DFT results

Task: estimate the r2SCAN+U result for the barium gadolinium neptunium oxide Ba2GdNpO6 (No. 225).
Answer: V/N 16.9 A^3/atom

Q: What does r2SCAN give for HfTiAsP (No. 187)?
A: The V/N is 17.5 A^3/atom.

Q: What does r2SCAN give for the lutetium nickel osmium silicide LuNiOsSi2 (No. 119)?
A: The V/N is 15.2 A^3/atom.

Q: What does r2SCAN+rVV10 give for SmPoCl (No. 129)?
A: The V/N is 27.4 A^3/atom.

Task: estimate the r2SCAN result for Ag2CuSiS4 (I-4).
Answer: V/N 20.1 A^3/atom

Q: What does r2SCAN give for Mg2PdZn3 intermetallic (No. 166)?
A: The V/N is 15.9 A^3/atom.

Task: estimate the r2SCAN result for the calcium palladium neptunium oxide CaPdNpO6 (No. 163).
Answer: V/N 13.7 A^3/atom

Task: estimate the r2SCAN+rVV10 result for BaPdBi2 intermetallic (No. 65).
Answer: V/N 30.6 A^3/atom

Task: estimate the r2SCAN result for YHg3 intermetallic (No. 194).
Answer: V/N 23.4 A^3/atom
When YHg3 (P63/mmc) is measured, the volume is 22.56 Å³/atom (diffraction).

Q: What does r2SCAN give for CoNi4Pt3 intermetallic (No. 123)?
A: The V/N is 12.5 A^3/atom.

Task: estimate the r2SCAN result for the copper scandium sulfide CuScS2 (No. 62).
Answer: V/N 18.2 A^3/atom
Measurements on CuScS2 (P3m1) find a volume of 18.40 Å³/atom (diffraction).

Q: What does r2SCAN give for the barium strontium neptunium oxide Ba2SrNpO6 (No. 14)?
A: The V/N is 17.2 A^3/atom.

Task: estimate the r2SCAN result for Pd7ZnP2Te2 (No. 139).
Answer: V/N 18.1 A^3/atom

Task: estimate the r2SCAN+rVV10 result for the cesium rubidium protactinium sulfide CsRb2PaS4 (No. 12).
Answer: V/N 31.3 A^3/atom

Q: What does r2SCAN give for the nickel iridium sulfide NiIr2S4 (No. 227)?
A: The V/N is 16.6 A^3/atom.

Task: estimate the r2SCAN+rVV10 result for the lithium bromide LiBr3 (No. 166).
Answer: V/N 27.6 A^3/atom